At the PBEsol level, Mo2 N4 W1 Zr1 (space group P2/m) (+1.5% [010] uniaxial strain) shows a volume of 10 Å³/atom.
According to SevenNet-0 (machine-learned potential), In2 N7 Sc5 (space group C2/m) (biaxial ε$_∥$ = -1.6%, (010) plane) has a volume of 12 Å³/atom.
According to PBEsol, zinc-blende HgSe (space group F-43m) has a volume of 29 Å³/atom. As measured, it has a volume of 27.98 Å³/atom (diffraction).
According to MACE-MPA-0 (machine-learned potential), O6 Sr2 Ti1 Zr1 (space group Pmm2) has a volume of 14 Å³/atom.
According to PBEsol, NiAs-type CrSb (FM ordering) has a volume of 19 Å³/atom. As measured, CrSb (P63/mmc) has a volume of 19.88 Å³/atom (diffraction).
According to WC, Ge1 O6 Ti2 (space group C222) has a volume of 19 Å³/atom.
According to revPBE, Pt1 Si1 Ti1 (space group F$\bar{4}$3m) (biaxial ε$_∥$ = -0.8%, (001) plane) has a volume of 17 Å³/atom.
According to PET-OMat-S (machine-learned potential), quartz (SiO$_2$) (space group P3$_2$21) (biaxial ε$_∥$ = -1.6%, (0001) plane) has a volume of 13 Å³/atom. Measurements on unstrained SiO2 (P3221) find a volume of 13.03 Å³/atom (diffraction).
According to revPBE, Al1 Ga1 In1 P3 (space group Imm2) has a volume of 23 Å³/atom.
At the PET-OMAD-S (machine-learned potential) level, chalcopyrite CuAlS$_2$ shows a volume of 18 Å³/atom. Experimentally, it has a volume of 18.57 Å³/atom (diffraction).
At the MACE-MPA-0 (machine-learned potential) level, Al2 B6 Fe1 (space group C2/m) shows a volume of 8 Å³/atom.
At the PBE level, Ni (space group I4/mmm) shows a volume of 11 Å³/atom. In the lab, Ni (Fm-3m) shows a volume of 10.94 Å³/atom (diffraction).
At the PBEsol level, C1 Ge3 Si4 (space group P$\bar{4}$3m) (biaxial ε$_∥$ = +3%, (111) plane) shows a volume of 19 Å³/atom.
According to BLYP, Rh (space group Fm$\bar{3}$m) has a volume of 15 Å³/atom. In experiments on it, the volume is 13.75 Å³/atom (diffraction).
At the PBE+D3(BJ) level, 4Hb-TaS$_2$ shows a volume of 18 Å³/atom. In the lab, TaS2 (Fmm2) shows a volume of 35.06 Å³/atom (diffraction).
According to PET-OMat-S+D3(BJ) (machine-learned potential), O2 Se1 (space group Pmc2$_1$) has a volume of 15 Å³/atom. As measured, O2 Se1 (P42/mbc) has a volume of 14.58 Å³/atom (139 K, diffraction).
According to PBEsol, Nb1 O8 Ti3 (space group P2/m) (biaxial ε$_∥$ = -0.5%, (010) plane) has a volume of 11 Å³/atom.
At the PBEsol level, Al3 As2 Sb1 (space group P3m1) shows a volume of 25 Å³/atom.
According to PET-OMat-S (machine-learned potential), Ge4 Ni2 Pd1 Pt1 (space group Pm) has a volume of 15 Å³/atom.
At the PET-OMat-S (machine-learned potential) level, Co6 Ni1 Pd1 (space group Pm) (biaxial ε$_∥$ = -3%, (001) plane) shows a volume of 11 Å³/atom.
According to PBEsol, BiFeO3 (space group R3c) (no spin) has a volume of 11 Å³/atom. Experiment gives BiFeO3 (R3c) a volume of 12.47 Å³/atom (295 K, diffraction).
At the MACE-MPA-0 (machine-learned potential) level, wurtzite HgTe (optimized starting from the Cmc2_1 phase) shows a volume of 37 Å³/atom. When HgTe (F-43m) is measured, the volume is 33.50 Å³/atom (diffraction).
According to PBE, WVO4 (space group I-4m2) (started as Imm2) has a volume of 12 Å³/atom.
At the r2SCAN level, Al1 Mo1 (space group P3m1) shows a volume of 16 Å³/atom.
According to PET-OMat-S (machine-learned potential), Pb1 Se1 Sn1 Te1 (space group Pmm2) has a volume of 33 Å³/atom.
According to r2SCAN, Ti4RhAl7 (space group Pmmm) has a volume of 15 Å³/atom.
According to r2SCAN, Nb5 Se4 (space group I4/m) has a volume of 19 Å³/atom.
At the PBE+D3(BJ) level, Hf1 Pt1 S2 Se2 (space group P2/m) shows a volume of 21 Å³/atom.
At the GFN1-xTB (tight binding) level, ordered NiGe$_{0.125}$Si$_{0.875}$ (space group Pm) (biaxial ε$_∥$ = +3%, (100) plane) (remark: doubtful: it relaxed to a cell whose proportions differ from the given one's by over 8%) shows a volume of 14 Å³/atom.
According to r2SCAN, Ta3 W2 (space group Fmmm) (-1% [100] uniaxial strain) has a volume of 17 Å³/atom.
According to PET-OMat-S (machine-learned potential), Nb1 W1 (space group Cmmm) (-1.5% [010] uniaxial strain) has a volume of 17 Å³/atom.
At the PET-MAD-S 1.6 (machine-learned potential) level, Ge5 Si9 (space group Cm) shows a volume of 21 Å³/atom.